Calculated properties

Task: estimate the PBE+D3 result for rhombohedral AlGaO₃ [R3̄] (under uniaxial strain of -3% in the [112̄0] direction).
Answer: theoretical bandgap 3.89 eV
Measurements on AlGaO3 (alloy, R-3c) find a band gap of 6.45 eV (film, XPS energy-loss onset).

Task: estimate the DFT (PBEsol) result for Mg5Cd2O7 [C2/m] (-3% biaxial strain in the (001) plane) (remark: doubtful).
Answer: energy difference ΔE with respect to the unstrained lattice 18.78 meV/atom

Task: estimate the HSE06 hybrid DFT result for orthorhombic TiSrO₃ [Amm2].
Answer: theoretical bandgap 3.33 eV
Measurements on TiSrO3 (perovskite, Pm-3m) find a band gap of 3.3 eV.

Q: What does DFT (PBEsol) give for full-Heusler AlFe₂V (under uniaxial strain of -4.5% in the [001] direction)?
A: The softest optical mode frequency at q = 0 (negative if unstable) is 236.3 cm-1.

Q: What does PBE+U give for orthorhombic FeCrMnO₄ [Imma]?
A: The formation energy from the elements is -2.08 eV atom⁻¹.

Q: What does DFT (PBE) give for CsRbFe4As4 [Cmmm] (-3.6% biaxial strain in the (100) plane)?
A: The net spin moment is 0.32 μB per atom.

Q: What does r2SCAN meta-GGA give for tetragonal AlAuTeSe [P4/nmm]?
A: The mean density of states in a window of roughly ±0.2 eV centred on EF is 0.208 states/eV per atom.

Task: estimate the r2SCAN meta-GGA result for L21 SnFeRu₂.
Answer: average volume per atom 14.8 Å3/atom
In experiments on it, the volume is 14.91 Å³/atom (diffraction).

Q: What does DFT (PBE) give for rhombohedral ordered AlP₀.₅As₀.₅ [R3m] (at 1.5 gigapascals)?
A: The softest optical mode frequency at q = 0 (negative if unstable) is 87.70 cm-1 and the mean electronic dielectric constant ε∞ is 8.718.

Q: What does DFT (PBE) give for Ag2CuSn [Pmm2]?
A: The average volume per atom is 17.9 Å3/atom.

Task: estimate the WC result for NiAs-type VS.
Answer: theoretical bandgap 0.00 eV

Task: estimate the DFT-LDA result for orthorhombic ZnHg₂Te₃ [Imm2] ((010)-plane biaxial strain: -0.75%).
Answer: average volume per atom 30.8 Å3/atom